{"formula": "TiMoB2C", "sg": "R3m, #160", "xc": "PBEsol", "density [g/cm³]": 6.49, "energy above competing phases [meV/atom]": 137, "states at Fermi level [per eV per atom]": 0.54}
{"formula": "Sc2Tc2C3", "sg": "C2/m", "xc": "r2SCAN", "shear modulus [GPa]": 101, "Young's modulus [GPa]": 255}
{"formula": "MgHgTe2", "sg": "R3m, #160", "xc": "r2SCAN+rVV10", "bulk modulus [GPa]": 41}
{"formula": "KTaSi2O7", "sg": "P4bm, #100", "case": "(112) surface", "xc": "r2SCAN", "remark": "may be polar", "surface energy [J/m2]": 1.4}
{"formula": "K3NaZnP14", "sg": "P1", "xc": "HSE06", "calculated band gap [eV]": 2.9}
{"formula": "KInTe2", "sg": "P3m1, #156", "xc": "r2SCAN+rVV10", "magnetic moment [μB/atom]": 0.0}
{"formula": "Be3V2O8 (beryllium orthovanadate)", "sg": "P-4, #81", "case": "temperature: 300", "xc": "HSE06", "lattice thermal conductivity along c at 300 K by the Boltzmann equation in HSE06 [W/(m K)]": 18.52}
{"formula": "MoSi2 (molybdenum disilicide)", "sg": "Pnma, #62", "case": "(100) surface", "measured": "MoSi2 (I4/mmm): work function 4.73 eV", "xc": "r2SCAN", "work function [eV]": 5.0}
{"formula": "CoAl5Te3O18", "sg": "P321", "case": "(12-31) surface, no spin", "xc": "r2SCAN", "remark": "may be polar", "surface energy [J/m2]": 1.7}
{"formula": "Co5Si9P", "sg": "P-1, #2", "xc": "r2SCAN", "formation energy [eV/atom]": -0.4}
{"formula": "Lu5Co3", "sg": "P4/ncc, #130", "xc": "PBEsol", "magnetic moment [μB/atom]": 0.0}
{"formula": "Mn2HF3", "sg": "C222", "xc": "r2SCAN+U", "magnetic moment [μB/atom]": 0.0}
{"formula": "Cd2AuGaTe4", "sg": "I-42m, #121", "case": "temperature: 300, bands: hse06, carriers: electrons, doping: 19", "xc": "derived from AMSET without the carriers' screening of phonons (r2SCAN's bands fitted to HSE06's, with spin-orbit coupling), and from the phonons' Boltzmann equation (r2SCAN+rVV10)", "peak figure of merit with electrons at 300 K for the calculated lattice": 0.18}
{"formula": "Pr2IBrCl4", "sg": "Pm, #6", "xc": "r2SCAN+rVV10", "density [g/cm³]": 4.64, "energy above competing phases [meV/atom]": 20}
{"formula": "V2Mo3O14", "sg": "C2, #5", "xc": "r2SCAN+U", "density [g/cm³]": 4.06, "energy above competing phases [meV/atom]": 48}
{"formula": "AgHg2GaTe4", "sg": "I-42m, #121", "xc": "a fit to the RPA's screening (on r2SCAN's bands)", "inverse range of the screening [Å⁻¹]": 1.15}
{"formula": "CuBe4CoO6", "sg": "R3m, #160", "xc": "r2SCAN+U", "volume [Å³/atom]": 8}
{"formula": "Cr3Te5", "sg": "Pm-3m, #221", "xc": "phonons alone in PBEsol, with the spins held in order, at 300 K", "phonon-limited resistivity at 300 K [μΩ cm]": 14.73, "phonon-limited mean free path of electrons at 300 K [nm]": 13.4}
{"formula": "SrHf3S6", "sg": "C2/m, #12", "xc": "r2SCAN+rVV10", "shear modulus [GPa]": 35, "Young's modulus [GPa]": 87}
{"formula": "Li3Mn5Ni5Ge5", "sg": "I-4m2, #119", "xc": "r2SCAN", "largest atomic moment [μB]": 3.64, "magnetisation [T]": 0.92, "size of the spin polarisation at Fermi level [%]": 30, "lead of parallel spins over the best other order [meV per magnetic atom]": 70}
{"formula": "Ba2LaAgTi4O12", "sg": "I4/mmm, #139", "case": "(103) surface", "xc": "r2SCAN", "surface energy [J/m2]": 1.1}
{"formula": "Rh2B", "sg": "Pnnm, #58", "xc": "r2SCAN", "magnetic moment [μB/atom]": 0.0}
{"formula": "C3F", "sg": "R-3m, #166", "xc": "rev-vdW-DF2", "magnetic moment [μB/atom]": 0.0}
{"formula": "CaCuO2", "sg": "Cmcm, #63", "xc": "r2SCAN+U+rVV10", "volume [Å³/atom]": 12}
{"formula": "ZrNb5InSb", "sg": "Pmm2, #25", "xc": "r2SCAN+rVV10", "formation energy [eV/atom]": -0.2}
{"formula": "Sc2Mg3Ti2B12N", "sg": "R3m, #160", "xc": "r2SCAN", "density [g/cm³]": 3.52, "energy above competing phases [meV/atom]": 38, "cohesive energy [eV/atom]": 5.83, "states at Fermi level [per eV per atom]": 0.17}
{"formula": "BiNbO4", "sg": "P-1", "measured": "band gap 3.36 eV (powder, diffuse reflectance), optical gap 3.36 eV (at an unstated temperature, by diffuse reflectance, on a polycrystal)", "xc": "HSE06", "calculated least direct gap [eV]": 3.85, "calculated band gap with spin-orbit coupling [eV]": 3.68}
{"formula": "Ta2CAs2", "sg": "R-3m, #166", "xc": "vdW-DF3-opt2", "magnetic moment [μB/atom]": 0.0}
{"formula": "TlCl3 (thallium trichloride)", "sg": "Fddd, #70", "case": "temperature: 300", "xc": "Boltzmann equation in the hybrid HSE06", "mean width of the phonons, as a share of their frequency, at 300 K by the Boltzmann equation in HSE06 [%]": 9.34}
{"formula": "SrPdH4", "sg": "C2/c, #15", "xc": "r2SCAN+rVV10", "shear modulus [GPa]": 21, "Young's modulus [GPa]": 53}
{"formula": "KSmO2", "sg": "R-3m, #166", "xc": "r2SCAN+rVV10", "volume [Å³/atom]": 17}
{"formula": "LaMgMnH6", "sg": "F-43m, #216", "xc": "HSE06", "formation energy [eV/atom]": -0.3}